Simulation summary

At the DFT-PBE level, La2Sb (I4/mmm, #139) (+1% (001) biaxial strain) shows a lattice parameter along the a axis of 4.700 angstrom, a lattice constant c of 18.12 angstrom, a mass density of 6.632 g/cc, a mean nearest-neighbor separation of 3.328 angstrom, a minimum first-shell coordination distance d_min of Sb of 3.330 angstrom and a distance from Sb to its farthest first-shell neighbor of 3.428 angstrom. In the lab, unstrained La2Sb (I4/mmm) shows a = 4.629, c = 18.098 Å (diffraction) and a density of 6.87 g/cm³ (298 K, X-ray density).
At the DFT-PBEsol level, HfZr2TiN4 (Pmm2, #25) (+2% (001) biaxial strain) shows an atomic volume of 11.4 Å³/atom.
According to HSE03, Al3As2Sb (I-4m2, #119) has a calculated VBM–CBM gap of 1.66 eV.
According to MACE-MPA-0 (machine-learned potential), niobium(IV) oxide (NbO2) (I4_1/a, #88) (+0.75% (001) biaxial strain) has an atomic volume of 12.3 Å³/atom.
At the SevenNet-l3i5 (machine-learned potential) level, barium ferroniobate (Ba2FeNbO6) (P4/mmm, #123) (+1.2% shear, axes [100] and [001]) shows an E_strain of 0.536 meV atom⁻¹ and a tangential stress of 1.022 GPa.
At the AM05 level, GeSnN2 (R-3m) (at 7.5 GPa) shows an atomic volume of 12.2 Å³/atom.
According to DFT-PBEsol, Al2PAs (R3m, #160) has a lattice parameter along the a axis of 3.941 angstrom, a lattice constant c of 19.32 angstrom, a mass density of 3.064 g/cc, a mean nearest-neighbor separation of 2.393 angstrom, a minimum first-shell coordination distance d_min of As of 2.433 angstrom and a distance from As to its farthest first-shell neighbor of 2.456 angstrom.
At the SevenNet-l3i5 (machine-learned potential) level, CdSn3Te4 (P-43m, #215) (remark: without LO-TO splitting) shows a maximum zone-center phonon frequency (no LO-TO splitting) of 119 cm⁻¹.
At the MACE-MPA-0 (machine-learned potential) level, In2GaAlSb4 (P-4m2, #115) (-1.2% (001) biaxial strain) shows an atomic volume of 32.5 Å³/atom.
According to DFT-PBEsol, Cd2SnGeO6 (R3, #146) (at the lattice parameters of Zn2SnGeO6) has a calculated smallest direct gap of 2.385 eV.
At the DFT-PBEsol level, LaPd2As2 (I4/mmm, #139) shows a ΔHf of -0.93 eV per atom.
According to PET-OMat-S (machine-learned potential), Ga3Al2Sb5 (R3m, #160) has an atomic volume of 30.1 Å³/atom.
At the DFT-r2SCAN level, NaFeNb2O6 (P4/mmm, #123) (at a pressure of 10 GPa) (remark: doubtful: the cells may be in different spin or electronic states, so their differences needn't come from the stated change) shows a near-Fermi-level density of states (DOS, window half-width ≈ 0.2 eV) of 0.438 states/eV per atom, a spin polarization near the Fermi level of -68.30 % and a highest spin magnetic moment among all atomic sites of 3.275 Bohr magnetons.
At the DFT-PBE level, Lu2Mn5Ga9 (I4/mmm, #139) shows a ΔHf of -0.26 eV per atom.
At the PBE+D3 level, tellurium-I (remark: doubtful: the gap is so narrow that the bands may be crossed or inverted) shows a calculated smallest direct gap of 0.116 eV. Experiment gives it a band gap of 0.33 eV.
At the DFT-r2SCAN level, a sheet of Zr4SSe7 shows a calculated VBM–CBM gap of 0.92 eV.
According to WC, SnSiC2 (P6_3mc, #186) has a calculated smallest direct gap of 2.354 eV.
At the DFT-PBEsol level, lithium calcium orthosilicate (Li2CaSiO4) (P3_121, #152) (uniaxial [0001] strain of +2.4%) shows an effective mass of electrons of 0.62 m_e.
At the DFT (LDA) level, bismuth(III) oxychloride (BiOCl) (Pnma, #62) shows an atomic volume of 17.9 Å³/atom. Experimentally, BiOCl (P4/nmm) has a volume of 18.59 Å³/atom (diffraction).
According to DFT-r2SCAN, Hf3Nb3C4 (P3m1) (at 2.5 GPa) has a lattice parameter along the a axis of 3.217 angstrom, a lattice constant c of 15.69 angstrom, a mass density of 10.19 g/cc, a mean nearest-neighbor separation of 2.197 angstrom, a minimum first-shell coordination distance d_min of C of 2.141 angstrom and a distance from C to its farthest first-shell neighbor of 2.328 angstrom.
At the PBE+D3(BJ) level, W3MoS8 (P-6m2, #187) shows a calculated VBM–CBM gap of 0.84 eV. When Mo0.25W0.75S2 (alloy, P63/mmc) is measured, the band gap is 2.27 eV (1 layer, 300 K, scanning tunnelling spectroscopy).
At the SCAN level, Cd2HfZrO6 (Fm-3m, #225) (remark: doubtful) shows a near-Fermi-level density of states (DOS, window half-width ≈ 0.2 eV) of 0.031 states/eV per atom.
At the DFT-PBEsol level, a free-standing 2D crystal of HfSn3Se6S2 (remark: doubtful: the gap is so narrow that the bands may be inverted) shows a directionally averaged hole effective mass (harmonic mean) of 0.435 m_e.
According to RPBE, Cd2PI (R3m) (+1.5% biaxial strain in the (0001) plane) has a calculated VBM–CBM gap of 0.29 eV.
According to SevenNet-0 (machine-learned potential), HfCo2Si2 (I4/mmm, #139) has a ΔHf of -0.80 eV per atom.
According to SevenNet-l3i5 (machine-learned potential), Mg4Ga2O7 (P6_3/mmc, #194) has a ΔHf of -2.31 eV per atom.
At the PBE0@PBE level, silicon(IV) oxide (SiO2) (I4_1/amd, #141) shows a calculated smallest direct gap of 9.726 eV. In the lab, SiO2 (P42/mnm) shows an optical gap of 8.75 eV (single crystal, 290 K, optical absorption threshold).
At the DFT-PBEsol level, SbBP2 (P3m1) (on the lattice of AlBP2) shows a lowest zone-center optical phonon frequency (negative if imaginary) of -121.0 cm⁻¹.
According to HSE06@PBE, 10H-zinc monosulfide (-0.8% (0001) biaxial strain) has a calculated smallest direct gap of 3.362 eV. Experiment gives unstrained ZnS (sphalerite, F-43m) a band gap of 3.54 eV (298 K).
At the SevenNet-l3i5 (machine-learned potential) level, ZrTiN2 (R-3m, #166) (+1.6% (0001) biaxial strain) shows an atomic volume of 11.1 Å³/atom.
According to DFT-PBE, Pb3ZrTi2O9 (P-3m1, #164) has an atomic volume of 13.4 Å³/atom.
According to DFT-r2SCAN, Au2Mg (I4/mmm, #139) has a lowest zone-center optical phonon frequency (negative if imaginary) of 79.07 cm⁻¹.